formula & space group & system & functional & remark & formation energy per atom [eV atom⁻¹] & measured \\
\hline
K5AuAs2 & P63/mmc, #194 & - & revPBE & - & -0.44 & - \\
Cd4HgTe5 & R3m & - & MACE-MPA-0 (machine-learned potential) & - & -0.43 & - \\
SnSi5C6 & P31m & - & PBE+D3(BJ) & doubtful: it includes the strain energy of another functional's geometry & -0.11 & - \\
indium(III) antimonide & Pmmn, #59 & - & optB86b-vdW & doubtful: it includes the strain energy of another functional's geometry & 0.01 & InSb (zincblende, F-43m): formation enthalpy -30.5 kJ/mol (300 K) \\
Mo3CrN4 & P-3m1, #164 & - & r2SCAN meta-GGA & doubtful: it includes the strain energy of another functional's geometry & -0.49 & - \\
Ge2AsP & Cm & - & PET-OMAD-S+D3(BJ) (machine-learned potential) & - & -0.01 & - \\
Sr3Ca & P63/mmc & - & DFT-LDA & - & 0.02 & - \\
hafnium orthosilicate & P21, #4 & - & GGA-PBE & doubtful: it includes the strain energy of another functional's geometry & -3.02 & HfSiO4 (I41/amd): formation enthalpy -2050 kJ/mol, or -3.542 eV/atom (powder, 298 K, drop solution calorimetry) \\
ordered Sc0.6Al0.4N & Immm, #71 & - & GGA-PBEsol & - & -1.73 & - \\
ordered Si0.125Ge0.875 & R3, #146 & - & revTPSS & doubtful: it includes the strain energy of another functional's geometry & 0.11 & - \\
Ca3MgO4 & Pm-3m, #221 & - & GGA-PBEsol & - & -2.92 & - \\
Janus SnSSe & - & 2D sheet, layer number N = 1 & PBE+D3(BJ) & - & -0.35 & - \\
CoNiGe2Si2 & R3m, #160 & - & GGA-PBEsol & - & -0.34 & - \\
TaNO & C2/m & - & SevenNet-0 (machine-learned potential) & - & -1.95 & - \\
B2 MnRh & - & - & SevenNet-0 (machine-learned potential) & - & -0.20 & - \\
TiNb2Co4Al5 & Pm, #6 & - & r2SCAN meta-GGA & - & -0.24 & - \\
Hf2ZrS3Se3 & Cm, #8 & - & PBE+D3(BJ) & - & -1.51 & - \\
Cd4Hg2SeS5 & P3m1, #156 & - & GGA-PBEsol & - & -0.48 & - \\
HfNbTiGeO8 & P222, #16 & - & r2SCAN meta-GGA & doubtful: it includes the strain energy of another functional's geometry & -2.90 & - \\
Na3AgIn2 & Fd-3m, #227 & - & r2SCAN meta-GGA & - & -0.19 & - \\
Si2GeSn & R3m & - & GGA-PBEsol & doubtful: it includes the strain energy of another functional's geometry & 0.12 & - \\
stishovite (silicon dioxide) & - & - & PBE+D4 & - & -2.68 & formation enthalpy -874.4 kJ/mol, or -3.0207 eV/atom (stishovite, 298 K) \\
lithium hexafluorotitanate & P42/mnm, #136 & - & GGA-PBEsol & - & -3.32 & - \\
GeTi3O8 & R3m, #160 & - & MACE-MPA-0 (machine-learned potential) & - & -2.81 & - \\